Calculated properties

| Compound | Space group | System | Functional | Remark | Result | measured |
|---|---|---|---|---|---|---|
| W2Ni | I4/mcm | - | MACE-MPA-0 (machine-learned potential) | - | G_VRH 68.54 GPa; Hill-averaged Young's modulus 188.9 GPa; elastic stiffness c11 339.8 GPa; elastic stiffness c12 275.4 GPa; elastic stiffness c13 178.7 GPa; elastic stiffness c33 380.7 GPa | - |
| Mg2TiCd | P4/mmm | - | PBEsol | not the ground state | incompressibility 63 GPa | - |
| L12-ordered CrPt3 | - | - | r2SCAN | - | E_f -0.33 eV/atom | - |
| CdZn5S3Te3 | P3m1 | on the lattice of MgZn5S3Te3 | sX-LDA | - | calculated minimum direct band gap 0.290 eV | - |
| Ti3WN2 | Imm2 | - | r2SCAN | - | dimensionless electron–phonon coupling λel-ph 0.671; conduction-electron mean free path at 300 K 2.203 nm | - |
| chromium diselenide | Cmcm | - | rVV10 | - | ρ 5.803 g/cc; nearest-neighbor distance averaged over all atoms 2.459 angstrom; lattice parameter a 3.272 angstrom; lattice constant b 5.707 angstrom; length of lattice vector c 12.87 angstrom; mean distance d_avg of the 3 nearest atoms from the Se site 2.467 angstrom | - |
| In4NAs3 | P3m1 | on the lattice of In4NP3 | PBEsol | without LO-TO splitting | highest optical phonon frequency at Γ 522 1/cm | - |
| TaSnS3Te | P3m1 | - | HSE06+D3(BJ) | - | E_f -0.65 eV/atom | - |
| ordered Cd0.8Mg0.2Te | I-4m2 | - | r2SCAN | - | wavenumber of the lowest-lying optical phonon at the Brillouin zone centre (negative if imaginary) 29.90 1/cm; mean clamped-ion dielectric constant 6.878; polarization-averaged long-wavelength refractive index 2.623 | - |
| ordered Na0.5Li1.5SrO2 | Cm | - | SevenNet-0 (machine-learned potential) | - | E_f -2.05 eV/atom | - |
| Hf3Zr3C | P1 | - | r2SCAN+SOC | - | average volume per atom 20.7 Å³/atom | - |
| Y2HfN3 | I4/mmm | - | PBEsol | - | mean density of states in a window of roughly ±0.2 eV centred on EF 0.180 states/eV per atom; G_VRH 148.6 GPa; Hill-averaged Young's modulus 357.3 GPa; elastic stiffness c11 390.3 GPa; elastic stiffness c12 127.5 GPa; elastic stiffness c13 84.16 GPa | - |
| Ba2HfS4 | I4/mmm | -1.5% biaxial strain in the (001) plane | LDA | - | calculated bandgap 0.60 eV | - |
| LiCa2PSe | P4/mmm | - | PET-OMat-S (machine-learned potential) | - | E_f -1.13 eV/atom | - |
| Rh5Zn | Cmmm | - | r2SCAN | - | calculated bandgap 0.00 eV | - |
| TiSn3S6Se2 | C2/m | - | PBEsol | - | average volume per atom 23.0 Å³/atom | - |
| 3R-niobium diselenide | - | - | BEEF-vdW | without LO-TO splitting | highest optical phonon frequency at Γ 273 1/cm | - |
| Y6WO12 | R-3 | +3% biaxial strain in the (11-20) plane, other dimensions held | PBEsol | without LO-TO splitting | highest optical phonon frequency at Γ 741 1/cm | - |
| ordered AlSb0.25P0.75 | P21 | - | PBEsol | - | average volume per atom 20.3 Å³/atom | - |
| AuInSn | F-43m | - | LAK | - | average volume per atom 26.3 Å³/atom | - |
| AgCuZnSiTe4 | I-4 | - | HSE03+SOC | - | calculated minimum direct band gap 0.594 eV; directionally averaged hole effective mass (harmonic mean) 0.163 mₑ; G_VRH 20.92 GPa; Hill-averaged Young's modulus 54.75 GPa; elastic stiffness c11 66.11 GPa; elastic stiffness c12 38.48 GPa | - |
| Sr2Cr3As2O2 | I-4m2 | -3% biaxial strain in the (001) plane | PBEsol+DMFT | - | max. long-lived d moment (PM state) 3.680 μB; max. d-shell μ_inst 3.781 μB | - |
| TiIr | Cmmm | -0.75% biaxial strain in the (001) plane | r2SCAN | - | mean density of states in a window of roughly ±0.2 eV centred on EF 0.652 states/eV per atom; average electron speed at the Fermi level 3.773 10⁵ m/s; E_strain 2.614 meV atom⁻¹; mean biaxial stress (tension positive) -3.744 GPa | - |
| TiNbGe | Pmm2 | - | rSCAN | - | mean density of states in a window of roughly ±0.2 eV centred on EF 0.524 states/eV per atom | - |
| BaCa2LaAu | P4/mmm | - | r2SCAN+rVV10 | - | E_f -0.28 eV/atom | - |
| ilmenite lithium niobate | - | -0.5% biaxial strain in the (0001) plane | PBEsol | - | wavenumber of the lowest-lying optical phonon at the Brillouin zone centre (negative if imaginary) 168.8 1/cm; mean clamped-ion dielectric constant 4.494; polarization-averaged long-wavelength refractive index 2.120; Δn (ne − no) -0.417 | unstrained LiNbO3 (R3c): electronic permittivity 4.5 (single crystal, at 1060 nm, square of refractive index at 1.06 um), refractive index 2.2 (at 1060 nm, 298 K), size of the birefringence 0.0919 (single crystal, at 600 nm) |
| NaIn3P2Se2 | P-4m2 | - | v2-sregTM | - | calculated bandgap 1.01 eV | - |
| ordered Al0.6In0.4P0.8Sb0.2 | P1 | - | PBEsol | - | mean clamped-ion dielectric constant 10.30; polarization-averaged long-wavelength refractive index 3.210 | - |
| Rh2ZnB2 | I4/mmm | - | MACE-MPA-0 (machine-learned potential) | doubtful: it relaxed to a cell whose proportions differ from the given one's by over 8% | elastic stiffness c44 84.39 GPa; Voigt-Reuss-Hill Poisson ratio ν_VRH 0.320; longitudinal sound velocity vl (polycrystalline) 5.182 km/s; transverse sound velocity vt of the polycrystalline aggregate 2.668 km/s; θD from the mean sound velocity 397.1 K | - |
| selenium | C2/m | at 1 GPa | AK13 | - | calculated minimum direct band gap 0.968 eV | Se (P3221) at ambient pressure: smallest direct gap 1.95 eV (at an unstated temperature) |
| ScHf2B6 | P6/mmm | - | HSE12s | - | calculated bandgap 0.00 eV | - |
| ordered Si0.5Ge0.1Sn0.4 | I-4m2 | at 4 GPa | PBEsol0+SOC | - | calculated bandgap 1.22 eV | - |